Calculated properties

1. SrSnS3 (space group No. 62), ε_[100] = +4.5%, uniaxial: HSEsol calculated band gap 1.71 eV
2. half-Heusler lithium zinc phosphide: B3PW91 calculated band gap 2.44 eV; vs observed: band gap = 2.12 eV (95 K)
3. matlockite-type barium hydride chloride: HSE06@PBE calculated band gap 4.58 eV
4. ScCuSTe (space group No. 25): r²SCANh calculated band gap 0.31 eV
5. HfSiGe2 (space group No. 156): LAK calculated band gap 0.21 eV
6. YGa2AlN4 (space group No. 6), ε_[100] = -0.8%, uniaxial: HSE06@PBE calculated band gap 2.50 eV
7. PbZrTe3 (space group No. 99): DFT (PBEsol) (remark: doubtful: the gap is so narrow that the bands may be crossed or inverted) calculated band gap 0.09 eV
8. Ti2PtZn (space group No. 123): SCAN calculated band gap 0.00 eV
9. Ge2BiSbSe5 (space group No. 160): rVV10 (remark: doubtful: the gap is so narrow that the bands may be crossed or inverted) calculated band gap 0.03 eV
10. TiSiO4 (titanium orthosilicate) (space group No. 65): PW91 calculated band gap 1.12 eV
11. ScSbO3 (space group No. 160): AM05 calculated band gap 3.45 eV
12. NbN (niobium(III) nitride) (space group No. 109): mBJ calculated band gap 0.40 eV; vs observed: NbN (δ, cubic, Fm-3m): band gap = 0 eV (a metal, no gap)
13. zincblende indium monophosphide (space group No. 216), -4.5% biaxial strain in (001), no Poisson relaxation: HSE06@PBE calculated band gap 1.60 eV; vs observed: unstrained InP (sphalerite, F-43m): band gap = 1.35 eV (at Γ)
14. Al3NPAs (space group P3m1): PBE+D3 calculated band gap 0.00 eV
15. Pb3ZrTi2O9 (space group No. 8): PBEsol0 calculated band gap 4.08 eV
16. NaLiGa2Te4 (space group No. 121): PW91 calculated band gap 0.55 eV
17. YAl5N6 (space group No. 10): DFT (PBE) calculated band gap 1.94 eV
18. AlBN2 (space group No. 156), ε_[11-20] = -3%, uniaxial: HSEsol calculated band gap 5.12 eV
19. CdBeSSe (space group No. 8): DFT (PBE) calculated band gap 1.66 eV
20. TiSn3Se8 (space group C2/m), -1% biaxial strain in the (100) plane: PBE+D3(BJ) calculated band gap 0.00 eV
21. MgZnO2 (space group No. 156), ε_[0001] = -0.8%, uniaxial: GW (G0W0 from PBE) calculated band gap 3.43 eV; vs observed: MgZnO2 (alloy, P63mc): band gap = 4.5 eV (film)
22. YInGa2O6 (space group No. 164), (0001) biaxial strain, ε = -3%: DFT-LDA calculated band gap 2.03 eV
23. NaLiCu2Se2 (space group No. 99), ε_[001] = -1.5%, uniaxial: DFT (PBEsol) calculated band gap 0.33 eV
24. CdI2-type hafnium(IV) selenide: B3PW91 calculated band gap 1.46 eV; vs observed: band gap = 1.1 eV